In the lab, LiIrIn2 (Fm-3m) shows a volume of 16.88 Å³/atom (diffraction). Within r²SCAN+rVV10, LiIrIn2 (Fm-3m, No. 225) is found to have a volume per atom of 17 A^3/atom. Within r²SCAN, Pa3Tc2RhSn3 (P-62m) is found to have a volume per atom of 21 A^3/atom. Within r²SCAN+rVV10, Hg2In4O2SeS4Cl2 (Pm) is found to have a volume per atom of 23 A^3/atom. Within r²SCAN+U, Ti2WO6 (Cm, No. 8) is found to have a volume per atom of 11 A^3/atom.